FeLa2BiO6 (space group R-3), +0.8% uniaxial strain along [1-100]; PBE; net magnetic moment μ 0.5 μB per atom
Hf2CSi (space group R-3m), -1% biaxial strain in the (0001) plane; PBE; lattice constant a 3.264 Å; c 20.11 Å; mass per unit volume 10.66 g cm⁻³; nearest-neighbor distance averaged over all atoms 2.407 Å; min. Si–1NN distance 2.806 Å; longest Si bond length in the first coordination shell 2.806 Å
ordered Zr0.5Ti4.5Ge3 (space group No. 38), -1.6% (010) biaxial strain; PBE; density of states within about 0.4 eV of the Fermi energy 0.718 states/eV per atom; strain energy 6.946 meV per atom; average in-plane normal stress (+ tensile, − compressive) -4.299 GPa
MnFeCo6 (space group No. 123); MEAM (force field); elastic constant C44 103.0 GPa
fcc Co, ferromagnetic; PW91; density of states within about 0.4 eV of the Fermi energy 1.138 states/eV per atom; degree of spin polarisation around EF -67.66 %; highest spin moment of any atom 1.727 μB; Drude plasma energy ħω_p averaged over directions 7.454 eV; direction-averaged resistivity scaling figure of merit (ρ0λ) 4.570 10⁻¹⁶ Ω m²; vs experiment: Co (P63/mmc): plasma energy = 3.97 eV (Drude fit by eye to infrared optical constants), product of resistivity and mean free path = 12.2 10⁻¹⁶ Ω m² (film, by Fuchs' model, Fuchs-Sondheimer fit of resistivity against thickness); Co (cubic close-packed (fcc), nanocrystalline, Fm-3m): ordered moment = 1.8 μB (film, 21.6 nm, for Co, 300 K, SQUID magnetometry)
Si2GeO6 (space group No. 21), biaxially strained by -2.4% in the (001) plane, cell otherwise fixed; PBE; average in-plane normal stress (+ tensile, − compressive) -6.090 GPa
NiCr2O4 (space group No. 74); PET-OMat-S (machine-learned potential) (remark: doubtful; without LO-TO splitting); highest phonon wavenumber at q = 0 (without LO–TO splitting) 640 cm⁻¹
NiRu3Si8 (space group No. 221); PBEsol; formation enthalpy -0.4 eV/atom
ordered CuIn0.5Ga0.5O2 (space group No. 164); rev-vdW-DF2+U (remark: doubtful); hole effective mass (harmonic mean over directions) 2.386 m0
TiTaGeSi3 (space group No. 5); PBEsol; volume per atom 14 Å³ per atom
ordered Sn0.25Ge0.625Si0.125 (space group No. 156), -0.8% (0001) biaxial strain; GFN1-xTB (tight binding); strain energy 1.337 meV per atom; average in-plane normal stress (+ tensile, − compressive) -0.970 GPa
Sn (space group No. 139); r²SCAN; compression modulus 39 GPa; vs experiment: Sn (I41/amd): bulk modulus = 54.5 GPa
BiNbO4 (space group Pnna); PBE; lattice constant a 5.793 Å; b lattice parameter 11.80 Å; c 5.063 Å; mass per unit volume 7.022 g cm⁻³; nearest-neighbor distance averaged over all atoms 1.949 Å; vs experiment: a = 5.683, b = 11.717, c = 4.985 Å (diffraction, on the paper's own axes); BiNbO4 (phase not stated): density = 7.297 g/cm³ (from XRD lattice parameters)
cubic PbTiO3; PBE (remark: doubtful); electron effective mass 0.70 m0
cubic K2SnCl6, +1.5% (001) biaxial strain; PBE; volume per atom 30 Å³ per atom; vs experiment: unstrained K2SnCl6 (Fm-3m): volume = 27.64 Å³/atom (diffraction)
Mg2PI (space group R3m); vdW-DF2; electron effective mass 0.19 m0
LuPtSn (space group No. 189), +2% (0001) biaxial strain; r²SCAN; density of states within about 0.2 eV of the Fermi energy 0.324 states/eV per atom; strain energy 7.883 meV per atom; average in-plane normal stress (+ tensile, − compressive) 2.072 GPa
TlGaSe2 (space group I222), +3% uniaxial strain along [010]; HSE06@PBE; computed smallest valence-to-conduction band gap at the same k-point 1.092 eV
Dy3CoHg2 (space group Fd-3m); PBE; formation enthalpy -0.2 eV/atom
BeTe3 (space group P-421m); PBEsol; computed smallest valence-to-conduction band gap at the same k-point 0.625 eV
ZrS2, 2D slab, using the ZrSe2 cell parameters; HSE06@PBE; electron affinity (EA) 5.4 eV
InAl4N5 (space group R-3m), -1.5% biaxial strain in the (0001) plane; SevenNet-l3i5 (machine-learned potential); volume per atom 9 Å³ per atom
CoV2RuO6 (space group R3), +1% biaxial strain in the (0001) plane; MACE-MPA-0 (machine-learned potential); strain energy 1.294 meV per atom; average in-plane normal stress (+ tensile, − compressive) 1.931 GPa
Ni2AgIn (space group No. 187), +1.5% (0001) biaxial strain; PBEsol; relative change in the (0001) interplanar spacing -1.159 %
RuIrNiAl3 (space group No. 99); SCAN; density of states within about 0.2 eV of the Fermi energy 0.257 states/eV per atom
Ca3Ag3As2P (space group No. 189); PBEsol; lattice constant a 7.055 Å; c 4.207 Å; mass per unit volume 5.720 g cm⁻³; nearest-neighbor distance averaged over all atoms 2.776 Å
wurtzite CuI (space group No. 186); GFN1-xTB (tight binding); Voigt–Reuss–Hill shear modulus 17.69 GPa; E_VRH 47.79 GPa; elastic constant C11 77.80 GPa; elastic constant C12 43.21 GPa; elastic constant C13 37.29 GPa
ordered Hg0.5Zn0.5S0.75Se0.25 (space group No. 156); PBEsol; formation enthalpy -0.4 eV/atom
ordered Ga0.5In1.5O3 (space group No. 6), uniaxially strained by +1% along [100]; optB88-vdW (remark: doubtful); hole effective mass (harmonic mean over directions) 2.116 m0
hcp Lu, +1% (0001) biaxial strain; PET-OMAD-S (machine-learned potential); volume per atom 27 Å³ per atom; vs experiment: unstrained Lu (P63/mmc): volume = 29.69 Å³/atom (diffraction)
Ga6AlP2As5 (space group No. 8), uniaxially strained by +0.5% along [100]; GFN1-xTB (tight binding); strain energy 0.104 meV per atom; axial stress under uniaxial loading (tensile positive) 0.297 GPa
CoSi2 (space group No. 139); r²SCAN; total DOS at the Fermi energy 0.254 states/eV per atom; mean Fermi speed 7.709 10⁵ m/s; Voigt–Reuss–Hill shear modulus 88.77 GPa; E_VRH 230.2 GPa; E − E_fluorite 432.8 meV per atom; isotropic Poisson ratio (VRH) 0.297; vs experiment: CoSi2 (Fm-3m): Young's modulus = 160 GPa